DFT results

crystal & space group & case & measured & method & cell volume per atom [Å^3/atom] \\
\hline
TaSi2 & Cmcm & - & TaSi2 (P6422): volume = 14.47 Å³/atom (diffraction) & DFT (PBEsol) & 14.7 \\
iron gold fluoride FeAuF$_{6}$ & #148 & +0.8% (10$\bar{1}$0) biaxial strain & - & MACE-MPA-0 (machine-learned potential) & 14.8 \\
strontium platinum arsenide SrPtAs & #194 & - & - & PET-OMat-S (machine-learned potential) & 24.2 \\
Cd$_{2}$AsI & #122 & - & - & AM05 & 33.6 \\
AgAuCl4 & C2/c & +2% biaxial strain in the (001) plane & unstrained AgAuCl4 (C2/c): volume = 24.88 Å³/atom (diffraction) & r2SCAN+D3(BJ) & 24.6 \\
Zr4NbV3W4 & P2/m & - & - & DFT (PBEsol) & 17.5 \\
B1 InP & - & - & InP (F-43m): volume = 25.03 Å³/atom (diffraction) & GFN1-xTB (tight binding) & 20.1 \\
BeAg2I4 & I-42m & - & - & DFT (r2SCAN) & 35.4 \\
Sn4S3Se & Pmmm & - & - & DFT (PBEsol) & 24.2 \\
RbKAu$_{2}$SeS & #38 & -0.5% (001) biaxial strain & - & DFT (r2SCAN) & 30.2 \\
lithium scandium rhodium phosphide LiScRhP & #216 & - & - & hybrid DFT (HSE06) & 13.7 \\
hexagonal CdTe & - & - & CdTe (F-43m): volume = 34.01 Å³/atom (diffraction) & optB88-vdW & 36.6 \\
Mg$_{4}$Co intermetallic & #87 & - & - & HSE12s & 18.5 \\
SiO$_{2}$ & #14 & -2.4% (001) biaxial strain & unstrained SiO2 (P3121): volume = 12.58 Å³/atom (diffraction) & optPBE-vdW & 13.5 \\
yttrium chromium fluoride YCrF$_{6}$ & #225 & - & - & PET-OMat-S (machine-learned potential) & 17.5 \\
silver aluminum germanide AgAlGe & #216 & - & - & DFT (PBEsol) & 19.1 \\
barium lithium silver arsenide Ba$_{4}$Li$_{3}$AgAs$_{4}$ & #44 & - & - & DFT (r2SCAN) & 27.4 \\
Ti$_{2}$SiC & #123 & under uniaxial strain of -0.5% in the [100] direction & - & SevenNet-l3i5 (machine-learned potential) & 13.6 \\
rubidium silver cadmium telluride RbAgCdTe$_{2}$ & #119 & - & - & hybrid DFT (HSE06) & 33.1 \\
Ag3SnF7 & Cm & at 2 GPa & - & PET-MAD-S 1.6 (machine-learned potential) & 13.6 \\
GaSiTe & #12 & - & - & vdW-DF & 30.0 \\
CsRbTl$_{2}$Hg$_{2}$S$_{4}$ & #3 & +1% (001) biaxial strain & - & DFT (r2SCAN) & 35.4 \\
ZrMoSe2Te2 & P3m1 & - & - & rVV10 & 25.9 \\
wurtzite AlP & #186 & pressure: 3 GPa & - & PET-MAD-S 1.6 (machine-learned potential) & 19.9 \\